Calculated properties

At the HSE06 level, an In substitutional on Si (InSi) in GeSiO$_4$ (space group I$\bar{4}$) (12.5% In substitution) shows a calculated widest band gap in the vicinity of the Fermi level of 5.117 eV, a calculated electronic gap between occupied and empty levels of 0.708 eV, a total spin magnetic moment of the cell of 1 Bohr magnetons and a maximum local spin moment of 0.189 Bohr magnetons.

According to LDA, TaTiPtAl$_3$ (space group P6$_3$mc) (remark: doubtful: it includes the strain energy of another functional's geometry) has a ΔH$_f$ of -0.63 eV per atom.

According to PET-OMat-S (machine-learned potential), the MgAgP (110) surface (space group F$\bar{4}$3m) (6.4 Å thick film) has a surface energy per unit area of 0.66 J m⁻².

According to PBEsol, a (11$\bar{2}$0) thin film of Ba$_2$PdGe (~9 Å thick, indexed on the ordered crystal's axes, outermost Pd replaced by Au) has a D(E) averaged from about 0.2 eV below to about 0.2 eV above E$_F$ of 0.659 states/eV per atom.

According to r2SCAN, a neutral Sb vacancy defect (VSb) (8-fold site) in Zr$_3$Pt$_4$Sb$_4$ (space group I$\bar{4}$2m) (33-site supercell) has an average outward relaxation of the first-neighbor shell around the defect of 0.006 Å and a maximum change in position of a host atom of 0.065 Å.

At the r2SCAN level, Sr$_2$Au$_3$Zn$_4$Sn (space group P$\bar{4}$m2) shows a D(E) averaged from about 0.4 eV below to about 0.4 eV above E$_F$ of 0.409 states/eV per atom.

According to r2SCAN, a neutral Sr vacancy in SrCu3O4 (space group P4/mmm) (32-atom cell, from the pure elements) (remark: doubtful) has a ΔE$_f$ of 6.66 eV.

At the HSE06 level, the (100) surface of MgMnBi2S4Br2 (space group C2/m) (12.5 Å film) (remark: not the ground state) shows a VBM depth below vacuum of 5.18 eV.

According to v2-sregTM, V$_2$HfMoO$_8$ (space group Cmm2) has a net spin moment of 0.18 Bohr magnetons per atom.

At the LDA level, the (11-20) surface of Pt2CuIn4 (space group R-3m) (6.4 Å film) shows a work function of 4.43 eV.

According to HSEsol, neutral Va_{Se} in a sheet of Sb2SSeTe (supercell size: 20 atoms) has a VBM depth below vacuum of 5.05 eV.

At the TM level, a neutral Cl vacancy defect (VCl) (site 2 of 3) in La$_4$InCl$_5$ (space group C2/m) (30-site supercell) shows a D(E) averaged from about 0.4 eV below to about 0.4 eV above E$_F$ of 0.608 states/eV per atom.

At the SCAN level, Ag4Hg2Sn2Se3S5 (space group P1) (remark: doubtful: it includes the strain energy of another functional's geometry) shows a ΔH$_f$ of -0.26 eV per atom.

At the PBEsol level, a Sc substitutional on Ti (ScTi) (site 2 of 2) in Ti$_4$InC$_2$P (space group P$\bar{6}$m2) (on 1 of 16 sublattice sites) shows a D(E) averaged from about 0.4 eV below to about 0.4 eV above E$_F$ of 0.517 states/eV per atom.

At the PBEsol level, a Se substitutional on Te (SeTe) in CuZn$_2$GaTe$_4$ (space group I$\bar{4}$2m) (on 1 of 20 sublattice sites) shows an energy of substitution of -0.38 eV.

At the HSE06 level, Co substituting for Cu in BaCuSn (space group P-6m2) (1 in 8) shows a D(E) averaged from about 0.4 eV below to about 0.4 eV above E$_F$ of 0.477 states/eV per atom, a degree of spin polarisation around E$_F$ of 4.01 %, a total spin magnetic moment of the cell of 2.286 Bohr magnetons and a maximum local spin moment of 2.123 Bohr magnetons.

According to PBEsol, Hf$_4$Mn$_3$Ir (space group Pmmm) has a longitudinal wave speed c$_L$ in a polycrystal of 4.526 km/s, a v$_t$ (polycrystal) of 2.341 km/s and a Debye temperature from elastic wave velocities of 311.8 K.

According to PBEsol, V$_2$GaC (space group R$\bar{3}$m) has a ΔH$_f$ of -0.53 eV per atom.

At the WC level, Zn$_2$GeSi$_2$O$_8$ (space group C2/m) (remark: doubtful: it includes the strain energy of another functional's geometry) shows a ΔH$_f$ of -2.04 eV per atom.

According to LDA, a neutral Ag vacancy defect (Va$_{\mathrm{Ag}}$) (2-fold site) in Ag$_3$VF$_8$ (space group C222) (36-site supercell) has a D(E) averaged from about 0.4 eV below to about 0.4 eV above E$_F$ of 0.391 states/eV per atom, a total spin magnetic moment of the cell of 0.000 Bohr magnetons and a maximum local spin moment of 0.000 Bohr magnetons.

According to PET-OMAD-S (machine-learned potential), Cd$_5$SSe$_4$ (space group I$\bar{4}$) has a ΔH$_f$ of -0.58 eV per atom.

According to PET-OMAD-S (machine-learned potential), BaPdZnAl (space group R3m) has a ΔH$_f$ of -0.47 eV per atom.

At the r2SCAN level, a neutral Ni antisite on the Co site (NiCo) in CoPtNi$_3$Al$_3$ (space group P4mm) (vs. pure elements, 32 atoms/cell) shows a ΔE$_f$ of -0.19 eV.

At the HSE06 level, a Ga substitutional on Sn (GaSn) in CdSnPSb (space group P1) (on 1 of 10 sublattice sites) shows a calculated electronic gap between occupied and empty levels of 0.000 eV.

At the vdW-DF-C09 level, a (100)-oriented surface of barium cobaltite (BaCoO$_3$) (space group Cmcm) (8.5 Å thick film) shows a D(E) averaged from about 0.2 eV below to about 0.2 eV above E$_F$ of 0.819 states/eV per atom, a degree of spin polarisation around E$_F$ of -41.50 % and a maximum local spin moment of 1.404 Bohr magnetons.

According to r2SCAN, Ag2CdSnSe4 (space group Pm) has an a of 7.063 Å, a b-axis lattice constant of 4.228 Å, a c-axis lattice parameter of 7.573 Å and a β (conventional cell) of 90.44 deg.

According to HISS, a (101) thin film of SrNi$_4$Sn$_2$ (roughly 8 angstroms thick) has a work function of 3.73 eV.

When Cu2ZnSnS4 (I-4) is measured, the volume is 20.02 Å³/atom (293 K, diffraction). According to PBEsol, Cu2ZnSnS4 (space group I-42m) has a volume per atom of 19.4 A^3/atom.

According to PBEsol, Zn$_2$SnGeAs$_4$ (space group I$\bar{4}$) has an elastic constant C$_{44}$ of 46.29 GPa, a Poisson's ratio (Voigt–Reuss–Hill average) of 0.267, a longitudinal wave speed c$_L$ in a polycrystal of 4.519 km/s, a v$_t$ (polycrystal) of 2.546 km/s and a Debye temperature from elastic wave velocities of 293.7 K.

At the HISS level, the NaCl-type neptunium nitride (001) surface (4.8 Å thick film) (remark: doubtful: the cells may be in different spin or electronic states, so their differences needn't come from the stated change) shows a maximum local spin moment of 3.100 Bohr magnetons.

At the PBEsol level, the (010) surface of Ti5Sb (space group Cmmm) (13.0 Å film) shows a D(E) averaged from about 0.2 eV below to about 0.2 eV above E$_F$ of 1.591 states/eV per atom.

At the evGW0@r2SCAN level, W$_3$MoS$_6$Se$_2$ (space group P$\bar{6}$m2) shows a calculated widest band gap in the vicinity of the Fermi level of 0.768 eV and a calculated electronic gap between occupied and empty levels of 0.768 eV.